Simulation summary

Compound, Symmetry, System, Theory, Volume [Å³/atom], measured
M'-YTaO₄, "P2/c, no. 13", -2% biaxial strain in the (100) plane, DFT-r2SCAN, 11.9, unstrained YTaO4 (P2/c): volume = 12.25 Å³/atom (diffraction)
Na2CdSnTe4, I-4, -, r²SCAN+SOC, 38.4, -
YNi₂Si₂, "I4/mmm, no. 139", -2% biaxial strain in the (110) plane, DFT (LDA), 13.8, unstrained YNi2Si2 (I4/mmm): volume = 14.97 Å³/atom (diffraction)
Ga2O3, Pnma, -, DFT-r2SCAN, 11.6, "Ga2O3 (C2/m): volume = 10.44 Å³/atom (273 K, diffraction)"
Cs₂Na₂SeTe, "P4mm, no. 99", -, DFT-r2SCAN, 37.1, -
Mo2O2Br7Cl, P1, -, rVV10, 25.6, -
AgCu₅, "Pmmm, no. 47", -, DFT-PBEsol, 12.3, -
BaCdCu, "P-6m2, no. 187", -, BLYP, 30.3, -
MgB₂GeN₄, "I-42m, no. 121", at 16 GPa, DFT-PBEsol, 8.0, -
TaNbSi₃C₅, "P3m1, no. 156", at 3 GPa, HISS+SOC, 11.6, -
In2Ti2O7, C2/m, -2% biaxial strain in the (001) plane, DFT-HSE06, 13.4, -
CsRbCa₂Sb₂, "P4mm, no. 99", -, optB88-vdW, 42.1, -